Al₂AsGa₂P₃ [No. 38] (uniaxial [010] strain of +1.2%) was studied in GFN1-xTB (tight binding), where its elastic strain energy equals 0.866 meV/atom and its uniaxial stress (tension positive) equals 1.082 GPa. Within r²SCAN, D023 ZrAl3 [I4/mmm] (at 10 GPa) is found to have a density of states N(E) averaged over approximately EF ± 0.2 eV of 0.241 states/eV per atom. Within PBE, GeRu₅Si₂ [No. 10] (-1% (100) biaxial strain) (remark: doubtful: the average over energy may be far from the value at the Fermi level itself, and can even change the other way) is found to have a density of states N(E) averaged over approximately EF ± 0.4 eV of 0.762 states/eV per atom. Within PET-OMat-S (machine-learned potential), Fe4STe3 [Pmm2] (remark: doubtful: it includes the strain energy of another functional's geometry) is found to have a heat of formation of -0.12 eV per atom. Within GFN1-xTB (tight binding), WMo3S4Se4 [Pm] (remark: doubtful: it relaxed to a cell whose proportions differ from the given one's by over 8%) is found to have a volume per atom of 18.6 Å³/atom. Within LDA, CoCu [No. 12] is found to have a density of states N(E) averaged over approximately EF ± 0.2 eV of 0.942 states/eV per atom, an average Fermi velocity of 2.785 10⁵ m/s, a spin polarisation of the electronic states near the Fermi level of -61.55 % and a maximum local spin moment of 1.488 μB. S₃SeZn₄ [No. 160] was studied in PBE+SOC, where its orientationally averaged effective hole mass (harmonic average) equals 0.371 mₑ. Al₂As₃In₄Sb₃ [No. 156] was studied in PBEsol, where its volume per atom equals 29.6 Å³/atom. NbO₈Ti₃ [No. 10] was studied in r²SCAN (remark: doubtful), where its density of states N(E) averaged over approximately EF ± 0.4 eV equals 0.316 states/eV per atom. Within SCAN, Co₄NiSi₁₀ [No. 166] (+4.5% shear deformation between [11̄00] and [0001]) is found to have a density of states N(E) averaged over approximately EF ± 0.4 eV of 0.278 states/eV per atom. Within PBEsol, MnP-type PtGe [Pnma] (-1% uniaxial strain along [010]) is found to have a volume per atom of 16.4 Å³/atom. In experiments on unstrained PtGe (Pnma), the volume is 16.14 Å³/atom (diffraction). Within PBEsol, Al4As3P [P-43m] is found to have an orientationally averaged effective hole mass (harmonic average) of 0.254 mₑ, a Voigt–Reuss–Hill shear modulus of 41.13 GPa, an isotropic Young's modulus in the Voigt–Reuss–Hill (VRH) scheme of 104.5 GPa, an elastic constant C11 of 113.0 GPa and an elastic constant C12 of 57.20 GPa. Within PBEsol, AuLi2AsSe4 [P-42m] (on the lattice of AuLi2AsS4) is found to have a minimum optical phonon frequency ω_min at the Γ point (imaginary modes negative) of -40.32 cm⁻¹. Cl₆HfSn [No. 149] (at a pressure of 3 GPa) was studied in PBE+D3(BJ), where its a equals 6.541 Å, its unit-cell edge length c equals 5.487 Å, its crystal density equals 4.165 g/cm³, its mean distance to the closest neighbouring atom equals 2.484 Å and its mean distance d_avg of the 6 nearest atoms from the Sn site equals 2.757 Å. Within GFN1-xTB (tight binding), CoNi₂Si₆ [No. 164] (uniaxial [0001] strain of +1.2%) is found to have a volume per atom of 14.5 Å³/atom. Within r²SCAN, MgSe₃Zn₂ [No. 156] is found to have an elastic constant C13 of 35.80 GPa, an elastic constant C33 of 107.6 GPa and an elastic constant C44 of 19.99 GPa. Within r2SCAN+rVV10, NbSi₄W [No. 65] is found to have a density of states N(E) averaged over approximately EF ± 0.2 eV of 0.246 states/eV per atom. WMoN2 [Pmc21] was studied in SevenNet-l3i5 (machine-learned potential), where its volume per atom equals 10.4 Å³/atom. HfO₆SnZn₂ [No. 146] was studied in MACE-MPA-0 (machine-learned potential), where its Voigt–Reuss–Hill shear modulus equals 78.88 GPa, its isotropic Young's modulus in the Voigt–Reuss–Hill (VRH) scheme equals 197.1 GPa, its elastic constant C11 equals 277.1 GPa, its elastic constant C12 equals 107.4 GPa, its elastic constant C13 equals 70.22 GPa and its elastic constant C33 equals 173.8 GPa. Within r²SCAN, O₆Pb₂SnTi [No. 25] (+1.5% (001) biaxial strain) is found to have a calculated electronic band gap of 2.68 eV. Within HSE06@PBE, α-GaPO4 [P3121] is found to have a calculated electronic band gap of 6.28 eV. Experiment gives GaPO4 (P3121) a band gap of 7.1 eV. Within Stillinger-Weber (force field), Hg₆SeTe₆Zn [No. 160] (-1% (0001) biaxial strain) is found to have a volume per atom of 31.7 Å³/atom. C₅HfNNb₃Ti₂ [No. 8] (+2.25% shear deformation between [001] and [010]) was studied in PBEsol, where its density of states N(E) averaged over approximately EF ± 0.4 eV equals 0.296 states/eV per atom, its elastic strain energy equals 4.104 meV/atom and its τ equals 5.406 GPa. Within r²SCAN, Co₂Fe₄MnNi₃ [No. 99] (in the unit cell of MnFe₄Pd₂Ni₃) is found to have a net spin moment of 2.13 μ_B/atom. HfO₈Ti₂Zr [No. 89] was studied in r²SCAN, where its volume per atom equals 10.4 Å³/atom. Within PBE, Ru3Rh [Pm-3m] (+2% biaxial strain in the (110) plane) is found to have a volume per atom of 14.3 Å³/atom. CdZnTe2 [P3m1] was studied in GW (G0W0 from PBE), where its calculated electronic band gap equals 1.57 eV. Within PBE, AgAu [No. 187] is found to have a volume per atom of 17.9 Å³/atom. Ca₂N₂Zn [No. 139] (uniaxial [110] strain of -2.4%) was studied in PBE, where its volume per atom equals 16.0 Å³/atom. When unstrained Ca2N2Zn (I4/mmm) is measured, the volume is 16.26 Å³/atom (diffraction). Mo₃O₁₂W [No. 6] was studied in r2SCAN+rVV10 (remark: doubtful: it includes the strain energy of another functional's geometry), where its heat of formation equals -2.10 eV per atom. Within PBEsol, BiLi₅O [No. 216] is found to have an a of 7.814 Å, a crystal density of 3.615 g/cm³ and a mean distance to the closest neighbouring atom of 2.134 Å. Within PBE+U, perovskite potassium nickel trifluoride (uniaxial [110] strain of +1.2%) (remark: doubtful) is found to have a me* of 2.30 mₑ.